Computed values

Na2Te (Fm-3m), (111) surface, 8.2 Å film / DFT-r2SCAN / electron affinity 1.43 eV
KSbO2 (C2/c, monoclinic), (001) facet, slab thickness = 9.2 Å / LAK (remark: doubtful: it includes the strain energy of another functional's geometry) / surface energy 0.36 J/m2
Ta3SbO10 (Pm), Ti substituting for Ta (site 3 of 3), 1 in 6 / PBEsol+U / net spin moment of the cell 1 μB / largest spin moment on one atom 0.231 μB
Ru4GeSi (Pmn21) / DFT-r2SCAN / volume 13.4 Å³/atom
LaY (R3m, rhombohedral), (11-20) facet, slab thickness = 3.7 Å / DFT-PBE / mean distance to the nearest neighbour 3.434 Å / distance between the film's outermost nuclei 2.228 Å / shortest distance between two atoms 3.352 Å
alpha-SnSe / r2SCAN+rVV10 (remark: doubtful: it includes the strain energy of another functional's geometry) / formation energy -0.47 eV/atom [measured: formation enthalpy -88.7 kJ/mol (298.15 K)]
TiBr3 (R-3, rhombohedral), isolated sheet, layer number N = 1 / DFT-r2SCAN / largest spin moment on one atom 0.920 μB
Ca8Bi4SO (Cmmm, orthorhombic) / revTPSS / hole mass (harmonic mean over directions) 0.204 m_e
4H-ZnS, neutral H interstitial, 32 atoms/cell / revPBE / net spin moment of the cell 0.999 μB / largest spin moment on one atom 0.368 μB
NaLi5Sb2 (P3m1) / DFT (LDA) / longitudinal speed of sound in a polycrystal 4.415 km/s / transverse speed of sound in a polycrystal 2.741 km/s / elastic Debye temperature 331.3 K
hcp Au (P63/mmc), (0001) surface, 4.8 Å film / EAM (force field) / surface energy 1.19 J/m2 [measured: Au (Fm-3m): mean surface energy 1.4 J/m² (solid-vapor)]
TaN (P6_3/mmc, hexagonal), neutral Ta vacancy, 36-atom simulation cell, N-rich chemical potentials / SevenNet-0 (machine-learned potential) / formation energy -2.67 eV
ordered Ga0.25Al0.75Sb0.5As0.5 (Pm, monoclinic) / DFT-PBEsol / electron effective mass 0.07 m_e
ordered BiSbSe0.5TeS1.5, Si dopant on a Sb site (3-fold site) in a sheet, 25% Si doping / PBEsol+D3 / net spin moment of the cell 1 μB / largest spin moment on one atom 0.246 μB
rocksalt InP (Fm-3m, cubic), (110) facet, slab thickness = 7.8 Å / rev-vdW-DF2 / work function 5.08 eV [measured: InP (F-43m): work function 4.65 eV ((110) face)]
Pt3TeSe5 (P31m, trigonal), Ag dopant on a Pt site, 1 out of 9 / rev-vdW-DF2 / substitution energy 1.19 eV
NiAs-type MgTe (P63/mmc), (10-10) surface, 10.9 Å film / DFT-r2SCAN / surface energy 0.48 J/m2
MgZnTe2 (P-4m2) / DFT-PBE / density 4.479 g/cm³ / mean distance to the nearest neighbour 2.724 Å / mean distance from Mg to its 4 nearest neighbours 2.801 Å / mean distance from Zn to its 4 nearest neighbours 2.698 Å
ordered Ta0.5Nb0.5Se4 (P422, tetragonal), (110) facet, slab thickness = 16.7 Å / r2SCAN+D3(BJ)-ATM / work function 4.07 eV
HfSnS4 (P3m1, trigonal), P dopant on a S site (site 3 of 4), 25% P doping / PBEsol0 (remark: doubtful) / net spin moment of the cell 0.120 μB / largest spin moment on one atom 0.053 μB
AgSO3F (C2/m), sheet, 2 layers / PBE+D3(BJ) / cleavage energy 0.33 J/m2
ordered In0.5Al0.5N (P3m1, trigonal), (11-20) facet, slab thickness = 6.6 Å / DFT-PBEsol / electron affinity 4.33 eV
Zr4S2Se3Te3 (P3m1), neutral Zr vacancy (site 1 of 4), 48-atom cell, from the pure elements / r2SCAN+rVV10 / formation energy 4.75 eV
beta-Bi2Ti4O11, Sn dopant on a Bi site, 1 out of 4 / DFT-r2SCAN / net spin moment of the cell 1 μB / largest spin moment on one atom 0.120 μB
CsCl-type LiPd, Ni dopant on a Pd site, 1 out of 16 / DFT-PBEsol / lattice constant a 2.931 Å / mean distance from the doped site to its 8 nearest neighbours 2.531 Å / change in volume per atom -0.866 %
wurtzite AlN (P63mc), Mg substituting for Al, 1 in 18 / DFT-PBE / theoretical widest gap near the Fermi level 3.826 eV / theoretical gap between filled and empty levels 0.000 eV [measured: undoped AlN (hexagonal, P63mc): band gap 5.9 eV (293 K)]
W2MoGe2Si4 (Imm2, orthorhombic), (010) facet, slab thickness = 14.7 Å / DFT-PBE / surface energy 2.17 J/m2
Ga3Al3Sb3BiAs2 (Cm, monoclinic) / DFT-PBE / theoretical band gap 0.19 eV
4H-NbSe2 (P-6m2, hexagonal) / MS2 (remark: doubtful: it includes the strain energy of another functional's geometry) / formation energy -0.89 eV/atom
W2Ta3 (Fmmm), neutral Ta-on-W antisite, 35-atom cell, Ta-rich / r2SCAN+D3(BJ)-ATM (remark: doubtful: it includes the strain energy of another functional's geometry) / formation energy -0.12 eV
Sc2GeSiO7 (Cm, monoclinic) / DFT-r2SCAN / shear modulus (Hill average) 65.66 GPa / Young's modulus (Hill average) 172.9 GPa / Poisson's ratio (Hill average) 0.317 / longitudinal speed of sound in a polycrystal 8.013 km/s / transverse speed of sound in a polycrystal 4.148 km/s / elastic Debye temperature 604.3 K
ordered InP0.5As0.5 (P3m1, trigonal), (11-20) facet, slab thickness = 4.2 Å / revPBE / electron affinity 3.26 eV